compound; space group; case; theory; remark; result; expt.
HfZr3O8; P-43m; -; HSE06; -; calculated bandgap 5.75 eV; -
tetragonal Hf₂CoCuSn₂; P-4m2, #115; temperature: 300; Boltzmann equation in PET-MAD, on a structure that the potential relaxed and DFT didn't; -; "average κL at 300 K (MLIP, BTE) 12.35 W/(m·K); lattice thermal conductivity (LTC) along the highest-LTC direction, MLFF-based BTE, 300 K 13.31 W/(m·K); lowest principal lattice thermal conductivity (LTC) at 300 K from a phonon BTE calculation with a machine learning potential (MLP) 10.43 W/(m·K); ratio of maximum to minimum directional lattice thermal conductivity at 300 K from the Boltzmann transport equation with a machine learning interatomic potential 1.28; direction-averaged LTC in the isotopically pure limit at 300 K (MLP-based phonon BTE) 12.57 W/(m·K); average phonon linewidth as a percentage of frequency at 300 K from a BTE calculation with a machine learning potential (MLP) 0.63 %"; -
cubic CaMgPd₂; Fm-3m, #225; -; r2SCAN; -; E_f -0.62 eV atom⁻¹; -
tetragonal Zn₂SnS₂Cl₄; P-4m2, #115; gap: HSE06, wavelength: 299, thickness: 500; an independent-particle absorption spectrum (r2SCAN+rVV10, shifted to HSE06's gap); -; "calculated offset of the absorption edge above Eg 0.26 eV; RI at 299 nm 2.33; optical birefringence at 299 nm 0.215"; -
Pb3MgS4; I4/mmm; -; r2SCAN+rVV10; -; volume per atom 24.4 Å^3/atom; -
AlSi2C4P; I-42m; temperature: 300, grain: 20; Boltzmann equation in r2SCAN; -; "direction-averaged lattice contribution to the thermal conductivity at 300 K from Boltzmann transport theory at the r2SCAN level 293.12 W/(m·K); κ_lat along the lowest-conductivity axis (T = 300 K, BTE, r²SCAN) 281.14 W/(m·K); lattice thermal conductivity anisotropy ratio κ_max/κ_min at 300 K (BTE, r2SCAN) 1.06; r2SCAN Boltzmann-equation mean phonon linewidth relative to frequency at 300 K 0.15 %; relative coherence contribution to the lattice thermal conductivity at 300 K (BTE, r2SCAN) 0.06 %; direction-averaged κL (r2SCAN, 300 K, 20 nm grains) 25.4 W/(m·K)"; -
monoclinic Cd₂GaNbO₆; P2₁/c, #14; -; r2SCANh; -; magnetization M 0.00 μ_B/atom; -
monoclinic V₂Mo₂O₁₁; C2, #5; -; r2SCAN+U; -; magnetization M 0.00 μ_B/atom; -
trigonal MgZn₂P₂; P-3m1, #164; -; HSE06; -; "HSE06 density-of-states hole mass mdh 1.15 m0; electron density-of-states effective mass (HSE06) 0.81 m0; hole Fermi surface complexity factor (HSE06) 1.7; HSE06 hole effective mass along the lightest direction 0.81 m0; HSE06 hole effective mass along the heaviest direction 0.82 m0; minimum same-k energy spacing between the topmost valence band and the next near the valence band maximum in HSE06 0.00 eV"; -
LaSeS; P21/c; (21-2) surface; r2SCAN; -; work function Φ 3.94 eV; -
orthorhombic SrGa₂Si₄; Cmc2₁, #36; no spin; r2SCAN; -; volume per atom 20.7 Å^3/atom; -
LaErSc2O6; Pmc21; (001) surface; r2SCAN; -; E_surf 1.34 J/m^2; -
Hf3ZrB4N; Pmmm; -; PBEsol; -; incompressibility 238 GPa; -
TlHg3Cd3GeAs3Se12; R3; -; r2SCAN+rVV10; -; "theoretical density 6.03 g/cm3; ΔE vs. competing phases 36 meV per atom; cohesive energy 2.69 eV atom⁻¹"; -
tetragonal Hf₃Si; I-4, #82; -; r2SCAN; -; calculated bandgap 0.00 eV; -
orthorhombic Be₂B₂O₅; Ima2, #46; temperature: 300; Boltzmann equation in PET-MAD, on a structure that the potential relaxed and DFT didn't; -; "ratio of coherences' conductivity κC to total lattice thermal conductivity at 300 K (Boltzmann equation, machine-learned force field) 1.89 %; 4-phonon scattering normalised by total scattering for heat-transporting modes at 300 K (phonon Boltzmann equation, MLFF) 11.0 %; phonon mean free path at 50% cumulative lattice thermal conductivity at 300 K (BTE, machine-learning potential) 47.2 nm; lattice thermal conductivity along the a axis at 300 K from the Boltzmann transport equation with a machine learning interatomic potential 11.81 W/(m·K); b-axis lattice thermal conductivity at 300 K (machine-learned interatomic potential, phonon BTE) 23.49 W/(m·K); c-axis phonon thermal conductivity κph at T = 300 K (Boltzmann transport equation, MLFF) 33.87 W/(m·K)"; -
rhombohedral BiInSnGeTe₆; R3, #146; -; r2SCAN+rVV10; -; volume per atom 33.8 Å^3/atom; -
(001)-oriented monoclinic AgCu₂Sc₃Se₆ surface; C2/m, #12; -; r2SCAN; may be polar; E_surf 0.44 J/m^2; -
rhombohedral ScTi₂B₆; R-3m, #166; -; r2SCAN; -; E_f -1.04 eV atom⁻¹; -
Ge2Te3; R-3m; -; r2SCAN; -; volume per atom 28.6 Å^3/atom; -
cubic Mg₂SiO₄; Fd-3m, #227; -; r2SCAN; -; volume per atom 9.3 Å^3/atom; volume 9.36 Å³/atom (diffraction)
rhombohedral Sr₃MgIrO₆; R-3c, #167; -; r2SCAN; -; "TDDFT absorption depth at 30.4 nm 16.7 nm; TDDFT absorption depth at 58.4 nm 8.4 nm; TDDFT reflectance at 30.4 nm 2.16 %; TDDFT reflectance at 58.4 nm 6.6 %"; -
rhombohedral NbAl₅; R32, #155; -; PBEsol; -; "shear modulus of elasticity 85 GPa; modulus of elasticity 204 GPa"; -
LiI2; Cm; -; r2SCAN+D4; -; theoretical density 4.37 g/cm3; -